First-principles data

formula	space group	case	functional	remark	result	measured
rhombohedral AlBiO3	R3c	neutral vacancy on the aluminum sublattice, 40-atom host supercell	r2SCAN+D4	-	net spin magnetic moment per cell 1 μB; maximum local spin moment 0.065 μB	-
(100)-oriented θ-alumina surface	-	film 11.5 angstroms in thickness	HSE06@PBE	-	computed band gap 6.14 eV	bulk Al2O3 (θ, C2/m): band gap 7.4 eV
alpha-quartz GeO2	P3221	neutral Ge vacancy, 27-atom cell	DFT-LDA	doubtful	computed ε(lowest unoccupied) − ε(highest occupied) 0.141 eV	-
YLa	P-6m2	-	WC	-	density of states within about 0.4 eV of the Fermi energy 1.669 states/eV per atom	-
CoP	Pnma	(100) surface, 5.0 Å film	DFT (PBEsol)	-	density of states within about 0.2 eV of the Fermi energy 0.835 states/eV per atom	-
KLiMnO2	C2/m	-	DFT-LDA	-	computed ε(lowest unoccupied) − ε(highest occupied) 0.000 eV	-
SiRu	P4/mmm	biaxially strained by -0.8% in the (001) plane	DFT (PBEsol)	-	cell length a 2.886 Å; unit-cell parameter c 2.926 Å	-
Al4TaTi	Amm2	gallium incorporated on the aluminum sublattice (site 3 of 4), 1/24 substitution	r2SCAN meta-GGA	-	density of states within about 0.4 eV of the Fermi energy 0.402 states/eV per atom	-
Na2TeO3	Pma2	(100) surface, 10.6 Å film	r2SCAN meta-GGA	-	mean nearest-neighbour distance 2.037 Å; slab thickness between the outermost nuclei 8.253 Å; closest atom–atom distance 1.883 Å	-
tin (Sn)	Imma	-	DFT (PBE)	-	mean atomic volume 28.2 Å³/atom	Sn (I41/amd): volume 27.06 Å³/atom (298 K, diffraction)
Ti5Si3	P63/mcm	Ga substituting for Si, 1 in 12	DFT (PBEsol)	-	ΔE_sub 0.95 eV	-
NiIrTi2Si2	P2_1/m	-	r2SCAN meta-GGA	-	density of states within about 0.4 eV of the Fermi energy 0.612 states/eV per atom	-
(11-20)-oriented AlWN2 surface	P3m1	film 4.5 angstroms in thickness	DFT (PBEsol)	-	surface energy σ 1.77 J m⁻²	-
(001)-oriented Al12W surface	Im-3	film 3.8 angstroms in thickness	DFT (PBE)	-	electron work function 4.16 eV	-
In5GaSe6	-	neutral Ga-on-Se antisite (site 5 of 6) in a sheet, 36-atom cell	HSE06 hybrid DFT	doubtful	E_vac − E_VBM 5.28 eV	-
Sn2ZrS6	C2/m	nanosheet, 1-layer slab	rev-vdW-DF2	-	E_vac − E_VBM 6.77 eV	-
(0001)-oriented CuAl2 surface	P-3m1	film 12.4 angstroms in thickness	DFT (PBE)	-	mean nearest-neighbour distance 2.623 Å; slab thickness between the outermost nuclei 10.51 Å; closest atom–atom distance 2.601 Å	-
AlIn2Ga3Sb6	C222	-	SevenNet-0 (machine-learned potential)	-	highest Γ-point phonon frequency of the simulation cell 203.8 cm-1; excess enthalpy over a mechanical mixture of C222 InGaSb2 and C222 AlGaSb2 -7.075 meV per atom	-
(010)-oriented MnNbP surface	Pnma	film 7.2 angstroms in thickness	r2SCAN meta-GGA	doubtful: it includes the strain energy of another functional's geometry	surface energy σ 2.15 J m⁻²	-
ordered Cd0.6Hg0.2Zn0.2Se	Cm	-	DFT (PBEsol)	doubtful: the gap is so narrow that the bands may be inverted	harmonic mean of the directional hole effective masses 0.074 m₀	-
(10-10)-oriented wurtzite cadmium selenide surface	P6_3mc	film 18.6 angstroms in thickness	r2SCAN meta-GGA	-	E_vac − E_VBM 5.94 eV	CdSe (wurtzite, P63mc): ionisation energy 6.62 eV (photothreshold)
(100)-oriented Ti2ZrN3 surface	C2/m	film 6.5 angstroms in thickness	r2SCAN meta-GGA	-	density of states within about 0.2 eV of the Fermi energy 0.402 states/eV per atom	-
γ-V2LiO5	-	-	r2SCAN meta-GGA	-	cell length a 7.613 Å; b 6.559 Å; unit-cell parameter c 7.498 Å	a = 9.702, b = 3.607, c = 10.664 Å (diffraction, on the paper's own axes)
Ga2BAs3	P3m1	neutral B interstitial, 24-atom cell	rSCAN	doubtful	net spin magnetic moment per cell 0.328 μB; maximum local spin moment 0.015 μB	-